Computed values

SevenNet-l3i5 (machine-learned potential) run on wurtz-stannite Cu2MgSiS4, ε_biax = -1.2% in the (010) plane finished: average volume per atom = 19 Å³ per atom; vs lab value: unstrained Cu2MgSiS4 (Pmn21): volume 18.83 Å³/atom (293 K, diffraction)
HSEsol run on Al2Ag2La in I4/mmm, No. 139 finished: lowest q = 0 optical phonon frequency ν_opt (minus sign if imaginary) = 58.05 cm⁻¹